Computed values

Compound	Space group	System	observed	Theory	Remark	Result
Cu8K3S8	Imm2	-	-	r²SCAN	-	volume per atom 18.7 Å^3/atom
Co8Hf6Ir8Si7	Fm-3m	-	-	r²SCAN	-	net spin moment 0.00 μ_B/atom
O3Ti2	P-4m2	-	O3Ti2 (β, R-3c): formation enthalpy = -1520.9 kJ/mol (298 K)	PBE	-	ΔH_f -2.84 eV atom⁻¹
wurtzite CuI	P63mc	-	CuI (F-43m): band gap = 3.12 eV	HSE06	-	calculated bandgap 2.76 eV
Al2PtSiSr	I4mm	-	-	PBE	-	theoretical density 6.08 g/cm³; E_hull (compound itself excluded from the hull) -48 meV per atom; crystal binding energy relative to isolated atoms 4.48 eV atom⁻¹; Fermi-level density of states 0.39 per eV per atom
AuPd6Tb	Fm-3m	-	-	r²SCAN	-	theoretical density 12.67 g/cm³; E_hull (compound itself excluded from the hull) 1 meV per atom; Fermi-level density of states 0.55 per eV per atom
GeO8Zr3	I-42m	-	volume = 10.91 Å³/atom (diffraction)	r²SCAN	-	volume per atom 11.0 Å^3/atom
HNTh	F-43m	-	-	r²SCANh	-	calculated direct band gap 4.17 eV; theoretical density 9.39 g/cm³; E_hull (compound itself excluded from the hull) -174 meV per atom
FeO5Ti2	P1	-	-	r²SCAN+U	-	ΔH_f -2.82 eV atom⁻¹
CuSe4Zr4	P-43m	-	-	PBE	-	ΔH_f -0.77 eV atom⁻¹
CuCrSe2	R3m	-	-	r²SCAN	-	ΔH_f -0.53 eV atom⁻¹
Ag2Cs2S4Zr	C222	-	-	HSEsol	-	calculated bandgap 2.99 eV
Al2IrLi	Fm-3m	-	-	r²SCAN	-	elastic shear modulus 68 GPa; elastic modulus 177 GPa
zircon-type O4ScV	I4_1/amd	-	density = 3600 kg/m³	r²SCAN	-	theoretical density 3.78 g/cm³; E_hull (compound itself excluded from the hull) -55 meV per atom; crystal binding energy relative to isolated atoms 6.47 eV atom⁻¹
Bi4CsPd3Sb	P6mm	spin polarization neglected	-	r²SCAN	-	volume per atom 30.7 Å^3/atom
cubic perovskite CaH3K	-	-	-	r²SCAN	-	theoretical density 1.55 g/cm³; E_hull (compound itself excluded from the hull) 37 meV per atom; crystal binding energy relative to isolated atoms 2.47 eV atom⁻¹
CdGeO3	C2/c	-	density = 5.7 g/cm³ (diopside type, direct density measurement)	HSE06	-	calculated direct band gap 3.48 eV; theoretical density 5.87 g/cm³; E_hull (compound itself excluded from the hull) 1 meV per atom
Cl4O3SSe	P-3	-	-	r²SCAN+D4	-	ΔH_f -0.74 eV atom⁻¹
KBa2CuO3	P4/mmm	no spin	-	r²SCAN	-	theoretical density 4.97 g/cm³
Tl4Mn3Cl12	Im-3m	-	-	r²SCAN	-	theoretical density 4.79 g/cm³; E_hull (compound itself excluded from the hull) 6 meV per atom; crystal binding energy relative to isolated atoms 3.13 eV atom⁻¹; Fermi-level density of states 0.13 per eV per atom
FeSi-type OsSi	-	-	-	PBE	-	bulk modulus K 210 GPa
CsCuFe2S4	C2	-	-	r²SCAN	-	largest local moment 3.35 Bohr magnetons; J_s 0.00 T; ferromagnetic stabilization energy relative to the lowest competing magnetic order -515.9 meV per magnetic atom
CoNa2S2	P-4m2	-	-	r²SCAN linear response, Monte Carlo	-	AFM transition temperature T_N from linear-response J_ij 179 K
IrSSn	Pca2_1	-	-	r²SCAN+rVV10	-	net spin moment 0.00 μ_B/atom
BiBrCaO2	I4mm	-	-	optB86b-vdW	-	calculated bandgap 2.17 eV
BaCdH4	P2_1/m	-	-	PBEsol	-	net spin moment 0.00 μ_B/atom
AlF6MgNa	P-31c	-	-	HSE06	-	calculated bandgap 9.85 eV
Bi2Th3O7Se2	P-3m1	-	-	r²SCAN	-	ΔH_f -2.94 eV atom⁻¹
CaGe2NaZn2	P-3m1	-	-	r²SCAN	-	net spin moment 0.00 μ_B/atom
CaMg2Tb2	I4/mmm	-	-	PBE	4f levels left out	calculated bandgap 0.00 eV
cubic quadruple perovskite CaMn7O12	-	-	-	r²SCAN+U	-	largest local moment 3.45 Bohr magnetons; J_s 1.56 T; Fermi-level spin polarization magnitude 100 %; ferromagnetic stabilization energy relative to the lowest competing magnetic order 45 meV per magnetic atom
LiRbSe	P4/nmm	-	-	PBE	-	bulk modulus K 21 GPa